DFT results

1. Ni5CoFe5Mn (P4mm, #99), copper substitutional on nickel (Cu_Ni) (site 2 of 5), Cu doping level: 20%: PBEsol lattice constant a 2.454 Å, lattice constant c 21.32 Å, mean distance from the doped site to its 12 nearest neighbours 2.516 Å, change in volume per atom 0.826 %
2. RhSbSe (P213), Pb substituting for Sb, 1 in 16: r2SCAN lattice constant a 6.231 Å, mean distance from the doped site to its 4 nearest neighbours 2.709 Å, change in volume per atom 0.354 %
3. ordered InP0.25As0.5Sb0.25 (P-4m2, #115), carbon substitutional on phosphorus (C_P), 1-in-4 replacement: r2SCAN lattice constant a 4.301 Å, lattice constant c 12.34 Å, mean distance from the doped site to its 4 nearest neighbours 2.245 Å, change in volume per atom -2.779 %
4. Pt3Se4Te2 (R3, #146), sulfur substitutional on tellurium (S_Te) (site 2 of 2), 1-in-8 replacement: r2SCAN+D3(BJ) lattice constant a 6.613 Å, lattice constant c 15.62 Å, mean distance from the doped site to its 3 nearest neighbours 2.414 Å, change in volume per atom -0.648 %
5. D019 Ir3W, manganese substitutional on tungsten (Mn_W), Mn doping level: 8.33%: r2SCAN lattice constant a 5.505 Å, lattice constant c 4.397 Å, mean distance from the doped site to its 12 nearest neighbours 2.757 Å, change in volume per atom -0.133 %
6. Cu4Y3Si4 (C2/m, #12): PBEsol lattice constant a 7.659 Å, lattice constant b 13.53 Å, lattice constant c 4.095 Å
7. ordered ZrS1.25Se0.25Te0.5 (Pm, #6): r2SCAN+D3(BJ) lattice constant a 9.056 Å, lattice constant b 3.764 Å, lattice constant c 9.077 Å, density 4.615 g/cm³, mean distance to the nearest neighbour 2.610 Å, β of the conventional cell 91.89 °
8. ScAgTe2 (P2/m): PBEsol lattice constant a 7.192 Å, lattice constant b 4.230 Å, lattice constant c 7.281 Å
9. VTa4C5 (I4/mmm, #139), phosphorus substitutional on carbon (P_C) (next to 6 Ta), 1-in-25 replacement: r2SCAN lattice constant a 3.150 Å, lattice constant c 22.22 Å, change in volume per atom 2.372 %
10. Pb7S5SeTe (Imm2, #44): r2SCAN lattice constant a 4.293 Å, lattice constant b 6.112 Å, lattice constant c 30.27 Å
11. trirutile-type Bi2MgO6, titanium substitutional on bismuth (Ti_Bi), 1-in-8 replacement: r2SCAN lattice constant a 4.825 Å, lattice constant c 9.655 Å, mean distance from the doped site to its 6 nearest neighbours 1.983 Å, change in volume per atom -1.803 %
12. Ge3C2 (I-4m2, #119): r2SCAN lattice constant a 3.371 Å, lattice constant c 24.12 Å
13. Ca3SbBr3 (Pm-3m, #221): PBEsol lattice constant a 6.029 Å
14. GeSi2 (P63/mmc, #194): r2SCAN lattice constant a 3.879 Å, lattice constant c 19.26 Å
15. Al7Au3Ca (R-3c, #167): r2SCAN lattice constant a 8.051 Å, lattice constant c 21.23 Å
16. Hf6PtBi (Pm-3), Fe substituting for Pt, 1 in 4: r2SCAN lattice constant a 5.508 Å, mean distance from the doped site to its 12 nearest neighbours 3.051 Å, change in volume per atom 0.364 %
17. epsilon-FeSi (P213, #198), silver substitutional on iron (Ag_Fe), 1-in-32 replacement: r2SCAN lattice constant a 4.456 Å, mean distance from the doped site to its 13 nearest neighbours 2.628 Å, change in volume per atom 3.624 %
18. Mg4SrGe3 (P4/mmm, #123): r2SCAN lattice constant a 4.538 Å, lattice constant c 8.776 Å
19. TaSiC2 (Cm, #8), gallium substitutional on silicon (Ga_Si) (site 1 of 2), 1-in-12 replacement: r2SCAN lattice constant a 11.07 Å, lattice constant b 3.270 Å, lattice constant c 6.141 Å, mean distance from the doped site to its 4 nearest neighbours 2.041 Å, change in volume per atom 0.778 %
20. AlRu2BiO6 (R3, #146), indium substitutional on aluminum (In_Al), 1-in-4 replacement: r2SCAN lattice constant a 5.302 Å, lattice constant c 14.26 Å, mean distance from the doped site to its 6 nearest neighbours 2.169 Å, change in volume per atom 2.035 %
21. SnCaBa2Se4 (P2/m, #10), silver substitutional on tin (Ag_Sn), 1-in-4 replacement: r2SCAN lattice constant a 7.669 Å, lattice constant b 4.502 Å, lattice constant c 7.785 Å, mean distance from the doped site to its 6 nearest neighbours 3.181 Å, change in volume per atom -0.102 %
22. ordered Hf0.75Zr0.25S1.25Te0.75 (Pm, #6), iodine substitutional on tellurium (I_Te) (next to 2 Hf and 1 Zr), 1-in-6 replacement: r2SCAN+D3(BJ) lattice constant a 6.498 Å, lattice constant b 3.765 Å, lattice constant c 12.67 Å, mean distance from the doped site to its 3 nearest neighbours 2.945 Å, change in volume per atom 0.515 %
23. Ni2Ti2HfSi3 (Pm, #6): r2SCAN lattice constant a 4.683 Å, lattice constant b 3.697 Å, lattice constant c 6.729 Å
24. ZnN6 (P1), In substituting for Zn, 1 in 4: r2SCAN lattice constant a 5.720 Å, lattice constant b 6.102 Å, lattice constant c 7.975 Å, mean distance from the doped site to its 4 nearest neighbours 2.305 Å, change in volume per atom 4.075 %
25. Si (C2/m): r2SCAN lattice constant a 13.84 Å, lattice constant b 3.851 Å, lattice constant c 6.335 Å, β of the conventional cell 96.78 °
26. Zr4Mg5 (I4/mmm, #139): r2SCAN lattice constant a 9.814 Å, lattice constant c 4.255 Å, density 3.942 g/cm³, mean distance to the nearest neighbour 3.095 Å, shortest distance between two atoms 3.083 Å
27. FeGe2 (I4/mcm), Ni substituting for Fe, 1 in 8: r2SCAN lattice constant a 5.882 Å, lattice constant c 4.931 Å, mean distance from the doped site to its 10 nearest neighbours 2.543 Å, change in volume per atom -0.949 %
28. CoCaLiH6, thin (110)-oriented layer, ca. 9 Å thick: PBEsol lattice constant a 4.736 Å, lattice constant b 6.698 Å, height between the outermost atoms 9.047 Å
29. layered LiRhO2 (R-3m): r2SCAN lattice constant a 3.040 Å, lattice constant c 14.09 Å [observed: a = 3.018, c = 14.2 Å (powder)]
30. NbTi5CN5 (P3m1, #156): r2SCAN lattice constant a 3.016 Å, lattice constant c 14.92 Å
31. U4Te3O4 (I4/mmm, #139), nitrogen substitutional on oxygen (N_O), N doping level: 12.5%: PBEsol lattice constant a 3.915 Å, lattice constant c 27.03 Å, mean distance from the doped site to its 4 nearest neighbours 2.257 Å, change in volume per atom -0.282 %
32. ZnCu2Au (I4/mmm, #139), gallium substitutional on gold (Ga_Au), 1-in-8 replacement: r2SCAN lattice constant a 3.800 Å, lattice constant c 7.462 Å, mean distance from the doped site to its 12 nearest neighbours 2.627 Å, change in volume per atom -0.630 %